Computed values

- monoclinic IrCo2PdGa4 (No. 12), ordered C2/m structure: DFT (r2SCAN) energy of formation -0.33 eV per atom
- orthorhombic ordered Cd0.5Zn0.5CuO2 (No. 25), constrained to the MgCu2ZnO4 lattice: DFT (LDA) density of states within about 0.2 eV of the Fermi level 0.352 states/eV per atom
- α-tetrathiafulvalene (C6H4S4) (P21/c): r2SCAN+D3(BJ) shortest distance from H to its first shell of neighbours 1.080 Å, longest distance from H to its first shell of neighbours 1.081 Å
- hexagonal TiCoSn (No. 189), constrained to the ZrCoSn lattice: DFT (r2SCAN) density of states within about 0.2 eV of the Fermi level 0.487 states/eV per atom
- L12 ScIr3: hybrid DFT (HSE06) volume 14.9 Å³ per atom
- B-ditantalum pentoxide, -3% axial strain in the [100] direction: GW (G0W0 from r2SCAN) calculated smallest direct gap 5.099 eV [lab value: unstrained Ta2O5 (Amm2): band gap 4.0 eV (powder, diffuse reflectance)]
- orthorhombic TiMoSe4 (No. 35): vdW-DF-cx (remark: doubtful: it includes the strain energy of another functional's geometry) energy of formation -0.83 eV per atom
- tetragonal Y2PdAu3Ga4 (No. 115): DFT-PBEsol lowest optical phonon at the zone centre (negative if imaginary) 45.16 cm⁻¹
- orthorhombic InNbF8 (No. 38): r2SCAN+D3(BJ) calculated smallest direct gap 4.908 eV
- GaS (R-3m), at 4 GPa: r2SCAN+D3(BJ) hole mass (harmonic mean over directions) 0.380 m_e
- tetragonal Sr2PdCd (No. 123): hybrid DFT (HSE06) density of states within about 0.2 eV of the Fermi level 0.420 states/eV per atom
- rhombohedral calcium nitride chloride (No. 166), [1-100]–[11-20] shear strain: +1.5%: DFT-PBEsol calculated smallest direct gap 2.215 eV
- PdAgSn4 (P4/mmm): hybrid DFT (HSE06) volume 24.1 Å³ per atom
- tetragonal CuGa2PS2 (No. 119), +1.5% axial strain in the [001] direction: DFT-PBEsol mean electron mass 0.12 electron masses
- orthorhombic Sr3In2SnGe (No. 44): PET-OMat-S (machine-learned potential) shear modulus (Hill average) 20.88 GPa, Young's modulus (Hill average) 52.34 GPa, Poisson's ratio (Hill average) 0.253, longitudinal speed of sound in a polycrystal 3.586 km/s, transverse speed of sound in a polycrystal 2.062 km/s, elastic Debye temperature 212.5 K
- Ta2AsP (Imm2), Imm2 order with 17% unlike pairs: DFT (r2SCAN) volume 16.6 Å³ per atom